PBEsol predicts that anatase TiO2:Sc,Ta (4 Sc and 4 Ta at Ti sites, 8-formula-unit cell) (minimum-energy configuration among those examined, no residual stress, sp. gr. P2/c, anatase parent-cell axes (a ≤ b)) (remark: not checked against measurements) has a lattice constant a of 3.920 Å, a lattice constant b of 3.920 Å, a lattice constant c of 10.215 Å, a volume per formula unit of 39.24 Å³ and a largest deviation of a cell angle from 90° of 0.5 degrees. r2SCAN+rVV10 predicts that polar orthorhombic (Pca21) Hf0.5Zr0.5O2 with Y on 6.25% of the cation sites and compensating vacancies on 1.56% of the O sites ((001) thin film under -1% biaxial strain, one quasirandom Hf15Zr15Y2O63 supercell) (remark: not checked against measurements) has a lattice constant a of 5.210 Å, a lattice constant b of 5.004 Å and a lattice constant c of 5.126 Å. LDA gives ZnO (wurtzite), Ca content 25% of cation sites ((0001) thin film under 0% biaxial strain, one quasirandom Zn36Ca12O48 supercell) (remark: not checked against measurements) a lattice constant a of 3.324 Å and a lattice constant c of 5.163 Å. Experiment gives KRh2P2 (I4/mmm) a = 3.884 Å. r2SCAN predicts that KRh2P2 [I4/mmm] has a lattice constant a of 3.902 Å and a lattice constant c of 13.152 Å. PBEsol gives wurtzite Ga0.75Sc0.25N with Y on 4.17% of the cation sites (stress-free, one quasi-random Ga34Sc12Y2N48 cell) (remark: not checked against measurements) a lattice constant a of 3.297 Å and a lattice constant c of 5.203 Å. PBEsol predicts that wurtzite GaN with Ca on 25% of the cation sites and Hf on 25% of the cation sites (stress-free, one quasi-random Ga24Ca12Hf12N48 cell) (remark: not checked against measurements) has a lattice constant a of 3.447 Å and a lattice constant c of 5.289 Å. LDA predicts that Mg+Hf co-substituted rocksalt AlN (cation-site fractions: 8.33% Mg, 8.33% Hf) (zero external stress, random alloy modelled by one Al40Mg4Hf4N48 SQS) (remark: not checked against measurements) has a lattice constant a of 4.091 Å. r2SCAN predicts that layered hexagonal (held flat) GaN with Mg on 4.17% of the cation sites and Hf on 4.17% of the cation sites (stress-free, one quasi-random Ga44Mg2Hf2N48 cell) (remark: not checked against measurements) has a lattice constant a of 3.331 Å and a lattice constant c of 4.718 Å. r2SCAN+rVV10 gives wurtzite Al0.75Sc0.25N with Ga on 25% of the cation sites (stress-free, one quasi-random Al24Sc12Ga12N48 cell) a lattice constant a of 3.232 Å and a lattice constant c of 5.076 Å. r2SCAN+rVV10 predicts that layered hexagonal (held flat) AlN with In on 25% of the cation sites, with the dopants filling adjacent basal planes in turn (stress-free, Al36In12N48 cell) (remark: not checked against measurements) has a lattice constant a of 3.438 Å and a lattice constant c of 4.380 Å. PBEsol gives polar orthorhombic (Pca21) ZrO2 with Nd on 6.25% of the cation sites and compensating vacancies on 1.56% of the O sites (stress-free, one quasi-random Zr30Nd2O63 cell) (remark: not checked against measurements) a lattice constant a of 5.279 Å, a lattice constant b of 5.073 Å and a lattice constant c of 5.109 Å. r2SCAN+rVV10 predicts that h-BN-like bulk Al0.67Sc0.33N (layers kept flat) with 18.8% of the cations replaced by Be and 6.25% of the N atoms removed for charge compensation (zero external stress, random alloy modelled by one Al23Sc16Be9N45 SQS) (remark: not checked against measurements) has a lattice constant a of 3.406 Å and a lattice constant c of 4.256 Å. LDA gives polar orthorhombic (Pca21) ZrO2 with Si on 6.25% of the cation sites and uncompensated vacancies on 1.56% of the O sites (stress-free, one quasi-random Zr30Si2O63 cell) (remark: not checked against measurements) a lattice constant a of 5.219 Å, a lattice constant b of 4.999 Å and a lattice constant c of 4.998 Å. Experimentally, CuS2 (Pa-3) has a = 5.79 Å (pyrite, synthesized under high pressure). r2SCAN predicts that pyrite CuS2 has a lattice constant a of 5.784 Å. LDA predicts that Hf0.5Zr0.5O2:(Gd,F) in the polar Pca2₁ phase, 6.25% cation-site Gd and 3.12% anion-site F (zero external stress, random alloy modelled by one Hf15Zr15Gd2O62F2 SQS) (remark: not checked against measurements) has a lattice constant a of 5.218 Å, a lattice constant b of 5.019 Å and a lattice constant c of 5.044 Å. Experiment gives LiTaO3 (R3c) a = 5.15, c = 13.77 Å (hexagonal, single crystal). PBEsol gives LiTaO3 [R3c] (LiNbO3 prototype) a lattice constant a of 5.143 Å and a lattice constant c of 13.776 Å. LDA predicts that anatase TiO2:Ca,Ta (1 Ca and 2 Ta at Ti sites, 16-formula-unit cell) (most stable of the configurations tested, unstressed, P1 space group, axes in the ideal anatase setting with a ≤ b) (remark: not checked against measurements) has a lattice constant a of 3.775 Å, a lattice constant b of 3.776 Å, a lattice constant c of 9.684 Å, a volume per formula unit of 34.51 Å³ and a largest deviation of a cell angle from 90° of 0.2 degrees. LDA gives (Zn, Hf) co-doped layered hexagonal AlN with 16.7% Zn and 16.7% Hf on the cation sites, layers held flat (zero external stress, random alloy modelled by one Al32Zn8Hf8N48 SQS) (remark: not checked against measurements) a lattice constant a of 3.366 Å and a lattice constant c of 4.291 Å. PBEsol predicts that anatase TiO2:La,P (1 La and 1 P at Ti sites, 8-formula-unit cell) (most stable of the configurations tested, unstressed, P1 space group, axes in the ideal anatase setting with a ≤ b) (remark: not checked against measurements; the anatase cell is probably only metastable; the anatase cell is partly reconstructed) has a lattice constant a of 3.838 Å, a lattice constant b of 3.903 Å, a lattice constant c of 10.419 Å, a volume per formula unit of 38.80 Å³ and a largest deviation of a cell angle from 90° of 4.6 degrees. Experimentally, VB (Cmcm) has a = 3.1, b = 8.17, c = 2.98 Å (diffraction, on the paper's own axes). r2SCAN gives CrB-type VB (unit cell chosen so that c < a < b) a lattice constant a of 3.030 Å, a lattice constant b of 8.003 Å and a lattice constant c of 2.957 Å. LDA gives wurtzite GaN with Mg on 2.08% of the cation sites and O on 2.08% of the anion sites (stress-free, one quasi-random Ga47MgN47O cell) (remark: not checked against measurements) a lattice constant a of 3.156 Å and a lattice constant c of 5.142 Å. HSE06 predicts that wurtzite AlN with O on 12.5% of the anion sites and compensating vacancies on 4.17% of the cation sites (stress-free, Al46N42O6 cell) (remark: not checked against measurements) has a lattice constant a of 3.106 Å and a lattice constant c of 4.950 Å. r2SCAN predicts that AlN:Sc (16.7 cat%), layered hexagonal structure with the layers fixed flat (+3% biaxial strain relative to the wurtzite phase's (0001) plane, one Al40Sc8N48 SQS cell) (remark: not checked against measurements) has a lattice constant a of 3.279 Å and a lattice constant c of 4.320 Å. r2SCAN gives AlN (wurtzite), Sc content 41.7% of cation sites ((0001) thin film under -2% biaxial strain, one quasirandom Al28Sc20N48 supercell) (remark: not checked against measurements) a lattice constant a of 3.241 Å and a lattice constant c of 5.145 Å. LDA predicts that Zn+Ti co-substituted rocksalt AlN (cation-site fractions: 4.17% Zn, 4.17% Ti) (zero external stress, random alloy modelled by one Al44Zn2Ti2N48 SQS) (remark: not checked against measurements) has a lattice constant a of 4.033 Å. r2SCAN gives LaMo6S8 [R-3] a lattice constant a (hexagonal axes) of 9.203 Å and a lattice constant c (hexagonal axes) of 11.555 Å. r2SCAN+rVV10 gives the 180° domain wall on the (11-20) plane in wurtzite Al0.833B0.167N (armchair IDB, one random alloy configuration, 240 sites) a lattice constant a (of a single domain) of 3.027 Å and a lattice constant c (of a single domain) of 4.836 Å. As measured, LaAg (Pm-3m) has a = 3.814 Å (CsCl type, polycrystal, 298 K, X-ray diffraction). RPBE gives CsCl-type LaAg [Pm-3m] (remark: the lattice has imaginary phonons at 295 K in one or more functionals) a lattice constant a of 3.883 Å. r2SCAN predicts that polar o-ZrO2 co-doped on the cation sublattice with La (3.12%) and Ta (3.12%) (zero external stress, random alloy modelled by one Zr30LaTaO64 SQS) (remark: not checked against measurements) has a lattice constant a of 5.300 Å, a lattice constant b of 5.089 Å and a lattice constant c of 5.114 Å. PBEsol predicts that polar orthorhombic (Pca21) Hf0.5Zr0.5O2 with Ce on 6.25% of the cation sites (stress-free, one quasi-random Hf15Zr15Ce2O64 cell) has a lattice constant a of 5.260 Å, a lattice constant b of 5.061 Å and a lattice constant c of 5.084 Å. r2SCAN+rVV10 gives polar orthorhombic (Pca21) HfO2 with Be on 6.25% of the cation sites and compensating vacancies on 3.12% of the O sites (zero external stress, random alloy modelled by one Hf30Be2O62 SQS) (remark: not checked against measurements) a lattice constant a of 5.210 Å, a lattice constant b of 5.029 Å and a lattice constant c of 5.047 Å. r2SCAN predicts that layered hexagonal (held flat) AlN with B on 20.8% of the cation sites (stress-free, one quasi-random Al38B10N48 cell) (remark: not checked against measurements) has a lattice constant a of 3.099 Å and a lattice constant c of 4.517 Å.